## Si (P21/m, monoclinic), at 4 GPa
rVV10 results
calculated band gap: 0.34 eV
experiment: Si (diamond, Fd-3m) at ambient pressure: band gap = 1.17 eV

## ScSeF (P63/mmc, hexagonal)
QSGW results
calculated band gap: 2.59 eV

## rock-salt MgSe
M06-HF results
calculated band gap: 7.40 eV
experiment: MgSe (zinc blende, F-43m): band gap = 4.05 eV (300 K)

## Mg4Nb2Pd3Au3 (I4/mmm)
r2SCAN+D3(BJ)+SOC results
calculated band gap: 0.00 eV

## AlB3N4 (Cm, monoclinic)
HSE06 results
calculated band gap: 3.88 eV

## ThSi2-type YSi2 (I41/amd), -1.5% uniaxial strain along [100]
HSE06 results
calculated band gap: 0.00 eV
experiment: unstrained YSi2 (phase not stated): band gap = 0 eV (metallic, no gap)

## IrRh (P4/mmm, tetragonal)
r2SCAN+SOC results
calculated band gap: 0.00 eV

## Ba5P4 (Cmce, orthorhombic), +3% biaxial strain in the (001) plane
GLLB-SC results
calculated band gap: 2.33 eV

## Na3PS4 (Pmn21, orthorhombic)
PBEsol results
calculated band gap: 2.78 eV
experiment: Na3PS4 (P-421c): band gap = 4.05 eV (powder, UV-vis diffuse reflectance)

## MgCuIn (I4mm, tetragonal)
HSE06 results
calculated band gap: 0.00 eV

## CdI2-type NiO2, +1.5% shear strain between [11-20] and [0001]
MS0 results
calculated band gap: 1.82 eV

## Mg4Zn2S4TeSe (Cm, monoclinic), +3% shear strain between [001] and [010]
HSE06 results
calculated band gap: 3.48 eV

## CaGaN (P42/mmc)
HSE06 results
calculated band gap: 0.00 eV

## Ta2NbIn (P4/mmm)
PBEsol results
calculated band gap: 0.00 eV

## InGaAlBP4 (I-4)
PBE0 results
calculated band gap: 2.44 eV

## BaNiF6 (R-3m), +2% uniaxial strain along [1-100]
PBEsol results
calculated band gap: 1.39 eV

## HfZrCO (P4/mmm, tetragonal)
r2SCAN results
calculated band gap: 0.00 eV

## CaInSCl (R3m, rhombohedral)
LAK results
calculated band gap: 2.73 eV

## TiRhNiAl (F-43m, cubic)
PBEsol results
calculated band gap: 0.00 eV

## CuAlSTe (I212121)
r2SCAN results
calculated band gap: 1.18 eV

## C5N4 (R3c, rhombohedral), at 2 GPa
r2SCAN+D3(BJ) results
calculated band gap: 5.88 eV

## CuAgGa2O4 (P2/m, monoclinic)
HSE06 results
calculated band gap: 2.07 eV

## Sr3SSe2 (Immm, orthorhombic)
r2SCAN-L results
calculated band gap: 2.55 eV

## T′-La2CuO4, +2% biaxial strain in the (110) plane
LDA results
calculated band gap: 0.00 eV

## Al2SbAs (P4/mmm)
WC results
calculated band gap: 0.00 eV

## Ni6SnAs (P4/mmm, tetragonal)
HSE06 results
calculated band gap: 0.00 eV

## RbK4CuSb2 (R-3m)
DD-PBE0 results
calculated band gap: 1.60 eV

## ZrIr2SSe5 (Cm, monoclinic), at 4.5 GPa
HSE06 results
calculated band gap: 0.00 eV

## YGa3N4 (I-42m, tetragonal)
DD-r2SCANH+SOC results
calculated band gap: 3.25 eV

## monoclinic AgCNS
HSE06 results
calculated band gap: 3.52 eV
experiment: AgCNS (C2/c): band gap = 3.4 eV (powder, nanostructure, diffuse reflectance)

## Ga3AsN2 (Cmc21)
PBEsol results
calculated band gap: 1.28 eV

## Cu2MgGeSSe3 (Cm), at 2 GPa
r2SCAN0 results
calculated band gap: 2.56 eV